Simulation summary

| crystal | symmetry | case | functional | remark | result | experiment |
|---|---|---|---|---|---|---|
| Sn2Pb3Se2Te3 | R-3m | - | HSE | - | calculated minimum direct band gap 0.507 eV | - |
| ordered Ba3Mo0.5W0.5O6 | R-3, No. 148 | under biaxial strain of +1% in the (10-10) plane | r²SCAN | - | calculated minimum direct band gap 2.922 eV | - |
| fluorite ZrO2 | - | - | LDA (VWN) | - | calculated minimum direct band gap 3.706 eV | ZrO2 (monoclinic, P21/c): smallest direct gap 5.3 eV (electron energy loss spectroscopy) |
| SnO2 | R-3m, No. 166 | - | r2SCAN+D3(BJ) | - | calculated minimum direct band gap 2.456 eV | SnO2 (rutile, P42/mnm): band gap 3.6 eV (direct, low temperature) |
| Al2Cd3Se6 | R3, No. 146 | fixed Zn3Al2Se6 cell | GW (G0W0@r2SCAN) | - | calculated minimum direct band gap 2.819 eV | - |
| BaSeP2O8 | C2/m, No. 12 | under biaxial strain of -3% in the (001) plane | LAK | - | calculated minimum direct band gap 3.493 eV | - |
| tetragonal TiCaO3 | - | - | GW (G0W0@HSE06) | - | calculated minimum direct band gap 4.397 eV | TiCaO3 (orthorhombic perovskite, Pnma): smallest direct gap 3.5 eV (Gamma-Gamma, approximate) |
| WO3 | P4/nmm | +2.25% shear strain between [001] and [100] | GAM | - | calculated minimum direct band gap 0.613 eV | unstrained WO3 (P21/c): smallest direct gap 3.5 eV (direct optical gap, photoelectrochemical) |
| Sr2NCl | R-3m, No. 166 | - | GGA-PBEsol | - | calculated minimum direct band gap 1.775 eV | - |
| Ir5Ta4P5 | I-4, No. 82 | under 4 GPa | HSE | - | calculated minimum direct band gap 1.811 eV; hole effective mass (harmonic mean over directions) 2.091 mₑ | - |
| α-cristobalite GeO2 | - | - | GW (G0W0@PBEsol) | - | calculated minimum direct band gap 6.007 eV | GeO2 (rutile, P42/mnm): band gap 4.68 eV |
| SbAlF6 | R-3, No. 148 | - | HSE | - | calculated minimum direct band gap 6.054 eV | - |
| C8H6Te2 | P2_1/c, No. 14 | - | r2SCAN+D3(BJ) | - | calculated minimum direct band gap 2.129 eV | - |
| C6Al2Cl10N2S4 | P-1, No. 2 | ε_[001] = +2%, uniaxial | MS-PBEl | - | calculated minimum direct band gap 0.986 eV | - |
| CdI3 | C2, No. 5 | under biaxial strain of +2.4% in the (100) plane | DD-r2SCANH | - | calculated minimum direct band gap 3.649 eV; median photon energy of the optical transitions 7.410 eV | - |
| HfNa2F6 | P-31m, No. 162 | - | GGA-PBEsol | doubtful | calculated minimum direct band gap 7.412 eV | - |
| BiBa2KO5 | Immm, No. 71 | under biaxial strain of -1.5% in the (010) plane, other dimensions fixed | DD-RSH-CAM | - | calculated minimum direct band gap 4.738 eV | - |
| ordered Mg0.125Cd0.5Zn0.375Se | P3m1, No. 156 | fixed MgCd4Zn3S8 cell | LDA | - | calculated minimum direct band gap 0.945 eV | - |
| GeIBr2 | C2/m | - | GW (G0W0@r2SCAN) | - | calculated minimum direct band gap 4.911 eV | - |
| HgInBr4 | P-1 | - | TASK | - | calculated minimum direct band gap 3.345 eV | - |
| SnIn2SrO6 | R-3, No. 148 | under biaxial strain of +1% in the (0001) plane | LDA | - | calculated minimum direct band gap 2.266 eV | - |
| PtFeHf2Sb2 | I-42d, No. 122 | under biaxial strain of -1.2% in the (001) plane | HSE | - | calculated minimum direct band gap 1.906 eV; hole effective mass (harmonic mean over directions) 1.039 mₑ; E_strained − E_unstrained 5.475 meV atom⁻¹; average in-plane stress (tensile positive) -3.776 GPa | - |
| AsSe | P2_1/c, No. 14 | under 6 GPa | LDA | - | calculated minimum direct band gap 0.752 eV | - |
| InLaBi2O6 | R3, No. 146 | - | DD-RSH-CAM | - | calculated minimum direct band gap 4.847 eV; median photon energy of the optical transitions 8.175 eV | - |
| C22H14 | P-1 | at 1 GPa | SCAN+rVV10 | - | calculated minimum direct band gap 0.405 eV | C22H14 (P-1) at ambient pressure: optical gap 1.78 eV (10 K, reflectance and transmission) |
| C4Cl4S3 | P-1, No. 2 | under biaxial strain of -1.5% in the (001) plane | PBE0 | - | calculated minimum direct band gap 4.025 eV | - |
| C8H10N2O6 | P1 | - | HSE06+D3 | - | calculated minimum direct band gap 4.571 eV | - |
| BiMg4Se2Cl | I4/mmm, No. 139 | - | DD-RSH-CAM | - | calculated minimum direct band gap 2.119 eV | - |
| H2VO3 | C2/c | spins alternating (001) planes | LDA | doubtful: the gap is so narrow that the bands may be crossed or inverted | calculated minimum direct band gap 0.295 eV | - |
| SnSiO4 | P312 | -3% biaxial strain in the (0001) plane | HSE | - | calculated minimum direct band gap 3.579 eV | - |
| TaSn2Al3Ca3O14 | P321, No. 150 | - | HSE | - | calculated minimum direct band gap 4.840 eV | - |
| CdNa4As2 | R-3m, No. 166 | under biaxial strain of +2.4% in the (0001) plane | GLLB-SC | - | calculated minimum direct band gap 1.933 eV | - |